With DFT-HSE06, we obtain for InBPSb in P3m1 a calculated band gap E$_g$ of 0.00 eV.
Calculations on ordered In$_{0.5}$Al$_{1.5}$O$_3$ in R3 with DFT-HSE06 yield a calculated band gap E$_g$ of 5.45 eV.
Calculations on Pb2HfTiO6 in Pmm2 (+2.4% biaxial strain in the (001) plane) with DFT-HSE06 yield a calculated band gap E$_g$ of 3.41 eV.
Calculations on zinc silicate in I$\bar{4}$2d (sheared by +6.75% between the [110] and [001] axes) with PBE0@PBE yield a calculated band gap E$_g$ of 5.15 eV. When unstrained Zn2SiO4 (willemite, R-3) is measured, the band gap is 5.4 eV.
With HSE06@PBE, we obtain for ordered Ga$_{1.5}$Al$_{0.5}$O$_3$ in R3 a calculated band gap E$_g$ of 4.66 eV. Measurements on Ga1.5Al0.5O3 (alloy, monoclinic beta, C2/m) find a band gap of 5.15 eV (film, XPS energy loss onset).
Calculations on WRuS4 in P21/c (at 5 GPa) with DFT-HSE06 yield a calculated band gap E$_g$ of 0.00 eV.
With DFT-r2SCAN, we obtain for HfTi$_2$V$_2$N$_5$ in Immm a calculated band gap E$_g$ of 0.00 eV.
With PW91, we obtain for NbAsP in Cm (-2.25% axial strain in the [010] direction) a calculated band gap E$_g$ of 0.00 eV.